| crystal | symmetry | system | method | remark | result | experiment |
|---|---|---|---|---|---|---|
| Na2SrCdSb2 | Pmc21 | neutral Cd-on-Sr antisite, 24-atom cell | r2SCAN meta-GGA | - | mean outward NN displacement Δr around the defect -0.023 angstrom; maximum host-atom displacement Δr_max 0.282 angstrom | - |
| chalcopyrite copper indium selenide | I-42d | (110) surface plane, 6.2 Å slab | PBE+D3 | doubtful: it includes the strain energy of another functional's geometry | E_surf 0.62 J/m2 | - |
| SnSSe | P6_3mc | sheet, N = 2 layers | HSEsol | - | calculated energy band gap 1.43 eV | SnSSe (alloy, P-3m1): band gap 1.59 eV (nanostructure, diffuse reflectance) |
| ordered W0.25Mo0.75 | P4/mmm | Nb replacing W (Nb_W), biaxial ε∥ = +1.5% on (001), 12.5% Nb | GGA-PBE | - | electronic density of states near the Fermi level (within about 0.4 eV) 0.575 states/eV per atom | - |
| elemental silicon-XII | - | (10-11) surface plane, 15.0 Å slab, dangling bonds saturated with H | WC | - | valence band maximum below the vacuum level 4.15 eV | - |
| ordered Sn0.25Ge0.625Si0.125 | P3m1 | As replacing Sn (As_Sn) (next to 3 Ge and 1 Si), 1/8 substitution | r2SCAN meta-GGA | doubtful: it includes the strain energy of another functional's geometry | ΔE_sub 0.28 eV | - |
| TiSnS4 | P2/m | sheet, 1 layer | PBE+D3(BJ) | - | cleavage energy 0.40 J/m2 | - |
| magnesium germanium nitride | P3m1 | (11-20) surface plane, 4.9 Å slab | GGA-PBE | - | conduction band minimum below the vacuum level 4.43 eV | - |
| K2NiF4-type MnSr2O4 | - | neutral O vacancy (V_O) (next to 1 Mn), 28-atom supercell | GGA-PBEsol | doubtful: the moment doesn't fit the electron count, so bands are partly filled on this k-mesh | total spin moment per cell 0.683 μB; largest single-site spin moment (m_max) 3.131 μB | - |
| IrO2 | P42/mnm | neutral O vacancy, 24-atom cell | DFT-LDA | - | electronic density of states near the Fermi level (within about 0.4 eV) 0.496 states/eV per atom | - |
| SnZrSi2SO7 | Cm | - | MACE-MPA-0 (machine-learned potential) | - | mean atomic volume 13.1 Å³/atom | - |
| Bi2Sn2Ni3 | C2/m | (001) surface plane, 15.6 Å slab | GGA-PBEsol | - | E_surf 0.74 J/m2 | - |